Simulation summary

| compound | symmetry | case | theory | remark | result | experimental value |
|---|---|---|---|---|---|---|
| TiCuAl₂ | #123 | - | GGA-PBEsol | - | elastic-constant Debye temperature TD 559.0 K | - |
| HfRuI₆ | #162 | under biaxial strain of +1.5% in the (0001) plane | rVV10 | without LO-TO splitting | top zone-centre optical mode 186 cm^-1 | - |
| LaBiGa₂O₆ | #146 | - | r²SCAN | - | harmonic mean of the directional hole effective masses 1.760 mₑ | - |
| Ba₂GaNbO₆ | #225 | - | r2SCAN0+SOC | - | calculated band-gap energy 5.87 eV | - |
| GaAl₃As₂BiSb | #8 | - | PBEsol0 | - | calculated Eg^dir 1.378 eV | - |
| NiFeSe₂ | #115 | - | rVV10 | not the ground state | B0 37 GPa | - |
| Ti₆N₂O | #162 | - | r²SCAN | - | volume 12.3 A^3/atom | - |
| TaNi₂As₂ | #164 | - | r²SCAN | - | calculated band-gap energy 0.00 eV | - |
| BaSrMg₄As₄ | #12 | - | r²SCAN | - | harmonic mean of the directional hole effective masses 0.324 mₑ; polycrystalline shear modulus in the Voigt-Reuss-Hill approximation 38.12 GPa; polycrystalline Young's modulus (Hill) 91.60 GPa; maximum phonon frequency at Γ (simulation cell) 312.4 cm^-1; E_mix (ref. BaMg₂As₂ and SrMg₂As₂, both P3̄m1) 6.070 meV per atom; Voigt-Reuss-Hill Poisson ratio ν_VRH 0.201 | - |
| VPbO2 | R-3m | +2% uniaxial strain along [11-20] | r²SCAN | - | largest local spin magnetic moment μ_spin 1.577 μ_B | - |
| ZrNb₂ReS₈ | #156 | under biaxial strain of +1.6% in the (0001) plane | HSE06+D3(BJ) | - | volume 19.1 A^3/atom | - |
| monoclinic BaCO₃ | #11 | at 8 GPa | r²SCAN | - | lowest optical phonon frequency at Γ (imaginary shown as negative) 104.6 cm^-1; mean high-frequency relative permittivity 3.229; direction-averaged n(0) 1.797 | BaCO3 (aragonite type, Pnma) at ambient pressure: refractive index = 1.62 (average over the principal directions) |
| CrPt₂Ni₂ | #12 | cell parameters taken from WPt₂Ni₂ | SevenNet-0 (machine-learned potential) | doubtful: it relaxed to a cell whose proportions differ from the given one's by over 8% | lowest optical phonon frequency at Γ (imaginary shown as negative) 97.44 cm^-1 | - |
| InGaN₂ | #31 | - | HISS | - | calculated Eg^dir 2.272 eV | In0.5Ga0.5N (alloy, wurtzite, P63mc): band gap = 1.75 eV (film, 295 K, optical absorption) |
| chalcopyrite MgSiN₂ | - | - | HSE | - | volume 10.5 A^3/atom | - |
| AgZnGaAl₂ | #107 | - | PBEsol+D3 | - | formation energy 0.09 eV per atom | - |
| YCoP₂ | #119 | - | PET-OMat-S (machine-learned potential) | - | formation energy -1.01 eV per atom | - |
| Sr₃Lu₂Ag₂O₅Se₂ | #139 | cell parameters taken from Sr₃Sc₂Ag₂O₅Se₂ | TASK | - | calculated band-gap energy 2.41 eV | - |
| Rh₇Ga | #225 | [001] axis strained uniaxially by +0.8% | HSE | - | lowest optical phonon frequency at Γ (imaginary shown as negative) 118.3 cm^-1 | - |
| SrPbCd2O2S2 | P3m1 | on the lattice of SrPbZn2O2S2 | HSE03 | - | calculated Eg^dir 3.039 eV | - |
| Fr₂AuScBr₂Cl₄ | #139 | - | TASK | - | conduction-band effective mass 0.51 mₑ | - |
| InBSb₂ | #115 | [100] axis strained uniaxially by -2% | GGA-PBEsol | without LO-TO splitting | top zone-centre optical mode 497 cm^-1 | - |
| BiSb₃S₄O₄ | #38 | - | HSE | doubtful | calculated band-gap energy 0.40 eV | - |
| BeZnI₃Br | #1 | - | TASK | doubtful | harmonic mean of the directional hole effective masses 1.835 mₑ | - |
| Cs₄Ag₂PAs | #38 | - | GGA-PBEsol | - | formation energy -0.35 eV per atom | - |
| CdSiN₂ | #119 | cell parameters taken from CdCN₂ | HSE | doubtful | calculated band-gap energy 0.56 eV | - |
| CsRb2WO3F3 | R3 | - | PET-OMat-S (machine-learned potential) | - | B0 30 GPa | - |
| AuGaTe₂ | #1 | - | HSE | doubtful: it relaxed to a cell whose proportions differ from the given one's by over 8% | calculated band-gap energy 1.28 eV | - |
| Cs₃KLi₂P₂ | #6 | shear strain of +1.12% between the [001] and [010] directions | GGA-PBEsol | - | lowest optical phonon frequency at Γ (imaginary shown as negative) 39.76 cm^-1 | - |
| In₅NP₂As₂ | #160 | under biaxial strain of -1.6% in the (0001) plane | HSE | - | strain-induced change in total energy 5.568 meV per atom; mean in-plane stress σ∥ (positive = tensile) -2.225 GPa | - |
| Ti4Ta4SiGe3 | Amm2 | -2.4% biaxial strain in the (100) plane | GGA-PBEsol | - | calculated band-gap energy 0.00 eV | - |
| InAl₂As₃ | #31 | - | GGA-PBEsol | doubtful | static dielectric constant 13.5 | - |